## Na2TiV2Se6 [P-1, triclinic]
DFT (r2SCAN) results
electron effective mass: 3.60 electron masses

## C3H4FeO5 [Pc, monoclinic]
r²SCAN+U+rVV10 results
volume: 9.9 Å³ per atom
experiment: volume = 10.41 Å³/atom (296 K, diffraction)

## Ca3Ge3Si [C2/m, monoclinic]
DFT (r2SCAN) results
absorption of a small sphere in water (400 to 700 nm): 13 μm²/μm³
absorption of a small sphere in water (700 to 1350 nm): 5.7 μm²/μm³

## K2AgCdBr5 [Cmc21, orthorhombic]
hybrid DFT (HSE06) results
calculated band gap: 3.42 eV

## YHf2NiCu2Al3 [Amm2, orthorhombic]
DFT (r2SCAN) results
elastic constant (C11): 169 GPa
elastic constant (C12): 95.0 GPa
elastic constant (C13): 111 GPa
elastic constant (C22): 201 GPa
elastic constant (C23): 71.4 GPa
elastic constant (C33): 194 GPa

## SrMgAgSn2 [I-4m2]
DFT (r2SCAN) results
reflectance (450 nm): 45 %
reflectance (550 nm): 48 %
reflectance (633 nm): 44 %
reflectance (650 nm): 43 %

## Li7PaO6 [P1]
DFT (r2SCAN) results
calculated least direct gap: 3.94 eV
calculated band gap with spin-orbit coupling: 3.72 eV

## Al5As2PSe3 [Pmm2, orthorhombic]
r²SCAN shifted to the HSE06 gap results
refractive index at 589 nm (along a): 2.70
refractive index at 589 nm (along b): 2.72
refractive index at 589 nm (along c): 2.72

## CoV2Te6 [C2/m, monoclinic]
r²SCAN+rVV10 results
nearest neighbours (Co–Te): 2.54 Å
nearest neighbours (V–Te): 2.66 Å

## Sr4Ir2In3 [C2/m, monoclinic]
DFT (r2SCAN) results
permittivity at 633 nm (ε1): -4.0
permittivity at 633 nm (ε2): 13

## KHg2PdBr8 [P-1, triclinic]
r²SCAN+rVV10 shifted to the HSE06 gap results
refractive index at 589 nm (at 46° from c): 2.44
refractive index at 589 nm (at 51° from b): 2.73
refractive index at 589 nm (at 48° from a): 3.05

## ordered Cs0.8Rb0.2Cl [I4/mmm, tetragonal]
r²SCAN+rVV10 results
electron effective mass: 0.43 electron masses